Within PET-MAD-S 1.6 (machine-learned potential), Ti$_{2}$P$_{4}$Te [P$\bar{6}$m2, No. 187] is found to have a cell volume per atom of 24 A^3/atom.
ordered WSe$_{1.25}$S$_{0.75}$ [Cm, No. 8] (-2.4% isotropic strain within the (100) plane) was studied in PBE+D3(BJ), where its cell volume per atom equals 18 A^3/atom.
Within DFT-PBE, GaAl3N4 [Pmm2] is found to have a cell volume per atom of 10 A^3/atom.
intermetallic Ag$_{3}$Zn$_{3}$Sn$_{2}$ [Pm, No. 6] (+0.5% isotropic strain within the (010) plane) was studied in MACE-MPA-0 (machine-learned potential), where its cell volume per atom equals 20 A^3/atom.
ScVGaAs (scandium vanadium gallium arsenide) [Pmn2$_{1}$, No. 31] (external pressure of 4 GPa) was studied in PET-MAD-S 1.6 (machine-learned potential), where its cell volume per atom equals 16 A^3/atom.
Within EAM (force field), intermetallic NiAgCu$_{2}$ [I$\bar{4}$m2, No. 119] (-2.4% [110] uniaxial strain) is found to have a cell volume per atom of 13 A^3/atom.
GeSi$_{2}$N$_{4}$ [Pm, No. 6] (+1.6% [001] uniaxial strain) was studied in SevenNet-0+D3(BJ) (machine-learned potential), where its cell volume per atom equals 11 A^3/atom.
Within DFT-PBEsol, intermetallic Ni$_{3}$Ag$_{3}$GaBi [Pmm2, No. 25] (external pressure of 10 GPa) is found to have a cell volume per atom of 14 A^3/atom.
Within DFT-r2SCAN, stibiocolumbite (SbNbO$_{4}$) (+1% isotropic strain within the (001) plane) is found to have a cell volume per atom of 14 A^3/atom. Measurements on unstrained SbNbO4 (Pna21) find a volume of 13.47 Å³/atom (diffraction).
Within PET-OMAD-S (machine-learned potential), SnSi7 [R3m] (-2% biaxial strain in the (0001) plane) is found to have a cell volume per atom of 21 A^3/atom.
Within DFT-PBE, ordered Ge$_{0.25}$Si$_{0.75}$ [Fmm2, No. 42] is found to have a cell volume per atom of 22 A^3/atom.
ScNbS4 [P2/m] (+0.75% biaxial strain in the (100) plane) was studied in PBE+D3(BJ), where its cell volume per atom equals 20 A^3/atom.
β-tin germanium was studied in GFN1-xTB (tight binding), where its cell volume per atom equals 19 A^3/atom. In the lab, Ge (Fd-3m) shows a volume of 22.64 Å³/atom (298 K, diffraction).
CsLiClBr [R3m, No. 160] (external pressure of 0.5 GPa) was studied in WC, where its cell volume per atom equals 28 A^3/atom.
Within MACE-MPA-0 (machine-learned potential), Ba2OsAlO6 [Fm-3m] (remark: not the ground state) is found to have a cell volume per atom of 13 A^3/atom.
ZnSnO2 [P21/m] (at 9 GPa) was studied in PBE+D3(BJ), where its cell volume per atom equals 13 A^3/atom.
Within SevenNet-0 (machine-learned potential), MnFe$_{2}$CoB$_{2}$ (manganese iron cobalt boride) [Cm, No. 8] (-0.8% isotropic strain within the (001) plane) is found to have a cell volume per atom of 9 A^3/atom.
Within DFT-r2SCAN, Ga$_{7}$Te$_{10}$ (gallium telluride) [R32, No. 155] is found to have a cell volume per atom of 33 A^3/atom. As measured, it has a volume of 31.10 Å³/atom (diffraction).
BiInK₂I₆ [Fm3̄m] was studied in DFT-PBEsol, where its cell volume per atom equals 47 A^3/atom.
Within rigid-ion Morse (force field), ScAlO$_{3}$ (scandium aluminate) [Cm, No. 8] (-1.2% [001] uniaxial strain) is found to have a cell volume per atom of 11 A^3/atom. In experiments on unstrained ScAlO3 (Pnma), the volume is 9.30 Å³/atom (293 K, diffraction).
Within DFT-r2SCAN, intermetallic RuIn$_{3}$ [P4$_{2}$/mnm, No. 136] (+1.2% isotropic strain within the (001) plane) is found to have a cell volume per atom of 23 A^3/atom.
Within PET-OMAD-S (machine-learned potential), rhombohedral Al4C3 [R-3m] is found to have a cell volume per atom of 11 A^3/atom. In the lab, it shows a volume of 11.42 Å³/atom (diffraction).
Ge$_{2}$SnSiO$_{8}$ [P1, No. 1] was studied in DFT-PBEsol, where its cell volume per atom equals 17 A^3/atom.
Within SevenNet-0 (machine-learned potential), NaH (sodium hydride) [Fm$\bar{3}$m, No. 225] (+1% isotropic strain within the (001) plane) is found to have a cell volume per atom of 14 A^3/atom. Experimentally, unstrained NaH (Fm-3m) has a volume of 14.53 Å³/atom (diffraction).
intermetallic La$_{2}$Au$_{4}$AgGa [R$\bar{3}$m, No. 166] was studied in PW91, where its cell volume per atom equals 22 A^3/atom.
ordered NiS$_{0.5}$Te$_{0.5}$ [Cm, No. 8] was studied in optB88-vdW, where its cell volume per atom equals 18 A^3/atom.
zincblende silver iodide (-3% isotropic strain within the (001) plane) was studied in GFN1-xTB (tight binding), where its cell volume per atom equals 35 A^3/atom. Experiment gives unstrained AgI (F-43m) a volume of 34.31 Å³/atom (diffraction).
Nb [Im-3m] was studied in DFT-PBEsol, where its cell volume per atom equals 18 A^3/atom. In experiments on it, the volume is 18.56 Å³/atom (diffraction).
Within PET-OMat-S (machine-learned potential), ZrSiC2 [P3m1] (P3m1 order with 12% unlike pairs) is found to have a cell volume per atom of 13 A^3/atom.
L12 MnPt$_{3}$ [Pm$\bar{3}$m, No. 221] was studied in DFT-PBEsol, where its cell volume per atom equals 15 A^3/atom. When it is measured, the volume is 14.83 Å³/atom (diffraction).
Within SevenNet-0 (machine-learned potential), rocksalt niobium carbide (+1.6% isotropic strain within the (001) plane) is found to have a cell volume per atom of 12 A^3/atom. As measured, unstrained NbC (Fm-3m) has a volume of 11.16 Å³/atom (diffraction).
defect chalcopyrite mercury gallium selenide was studied in DFT-PBEsol, where its cell volume per atom equals 25 A^3/atom.